Simulation summary

Experimentally, NiFe (P4/mmm) has a volume of 11.49 Å³/atom (diffraction). Within SevenNet-l3i5 (machine-learned potential), NiFe (R-3m) is found to have an average volume per atom of 10.6 Å^3/atom.

Measurements on BiBrO (P4/nmm) find a volume of 20.64 Å³/atom (diffraction). Within r2SCAN+D3(BJ), tetragonal BiBrO is found to have an average volume per atom of 20.9 Å^3/atom.

BiSbTl2 (P4/mmm) was studied in PET-OMAD-S (machine-learned potential), where its average volume per atom equals 29.1 Å^3/atom.

Within EAM (force field), Al5W (P6_322) is found to have an average volume per atom of 16.9 Å^3/atom.

Within DFT-PBE, ZnPb2 (I4/mcm) is found to have an average volume per atom of 26.5 Å^3/atom.

Cs4I3PSn (P-6m2) (uniaxial strain ε = +1.5% along [0001]) was studied in DFT-PBE, where its average volume per atom equals 58.9 Å^3/atom.

Within DFT (r2SCAN), As2Hg2Sr (P-3m1) is found to have an average volume per atom of 26.4 Å^3/atom.

Within DFT (LDA), monoclinic InSe is found to have an average volume per atom of 24.5 Å^3/atom.

HfO4Ti (P2_12_12) (-2% isotropic strain within the (001) plane) was studied in DFT-PBE, where its average volume per atom equals 11.2 Å^3/atom.

GeSi (P6_3/mmc) was studied in DFT-PBE, where its average volume per atom equals 18.5 Å^3/atom.

Within PET-OMat-S (machine-learned potential), Al2Cu5Ni (R-3m) is found to have an average volume per atom of 12.2 Å^3/atom.

MnNaO4W (P4_122) was studied in PBE+U, where its average volume per atom equals 13.1 Å^3/atom.